First-principles data

[r²SCAN] Ca3SbBO3 (P6_3/mmc): lattice thermal conductivity κ_a at 300 K from r2SCAN BTE calculations = 2.59 W/(m·K), κ_lat,b (300 K, BTE, r2SCAN) = 2.59 W/(m·K), κ_L along c at 300 K (r2SCAN-BTE) = 3.02 W/(m·K), phonon mean free path at 50% cumulative lattice thermal conductivity at 300 K (BTE, r2SCAN) = 23.7 nm, isotope-pure κ_ph at T = 300 K, averaged over directions (BTE, r2SCAN) = 2.77 W/(m·K), fractional four-phonon contribution to the inverse lifetime of heat-carrying phonons at 300 K from Boltzmann transport theory at the r2SCAN level = 12.4 %
[r2SCAN+rVV10] Sb2AsS2 (C2/m): mean atomic volume = 24.6 Å³ per atom; vs lab value: volume 24.04 Å³/atom (diffraction)
[DD-RSH-CAM with spin-orbit coupling] Ga2GeSe (I-42d): offset of the lowest direct gap above the band gap calculated with DD-RSH-CAM = 0.00 eV
[AMSET without the carriers' screening of phonons (r2SCAN's bands fitted to HSE06's, with spin-orbit coupling)] K2AuP (Cmcm): relative contribution of polar optical phonons to electron scattering in the pure crystal at 600 K = 98 %, AMSET peak σS² along the most favourable axis divided by σS² along the least favourable axis at equal n-type doping and 600 K = 16.5, peak n-type thermoelectric power factor S²σ at 600 K along the most favorable axis, from AMSET = 10.9 μW/(cm K²), n-type electrical conductivity from AMSET at a carrier density of 10¹⁹ cm⁻³ and T = 600 K = 28 S/cm, μ_e (n = 10¹⁹ cm⁻³, 600 K, AMSET) = 18 cm²/(V s)
[PBEsol] Cu3TiTe4 (P-43m), (1 0 0) face: WF = 4.78 eV
[r²SCAN] Sr2BeO3 (C2/c): calculated density = 4.38 g/cm3, signed distance to the hull of all other phases (positive above) = 83 meV per atom, cohesive energy E_c = 5.55 eV/atom
[r²SCAN] Sc6Te2Se (C2/m): shear modulus of elasticity = 43 GPa, Young's modulus of elasticity = 108 GPa
[HSE06] nitratine (NaNO3) (R-3c): calculated direct band gap = 5.36 eV
[r²SCAN] Sr4SnN4 (P-1): calculated density = 5.01 g/cm3, signed distance to the hull of all other phases (positive above) = 30 meV per atom, cohesive energy E_c = 3.98 eV/atom
[r2SCAN+rVV10] monoclinic SiP2O7 (P21/c): calculated band gap E_g = 7.01 eV
[r2SCAN+rVV10] NbSe2Cl2 (P-1): net spin moment = 0.00 μB per atom
[r²SCAN] HgWN2 (P6_3/mmc), (10-14) face (remark: perhaps lowered by a distortion): surface energy per unit area = 0.50 J/m2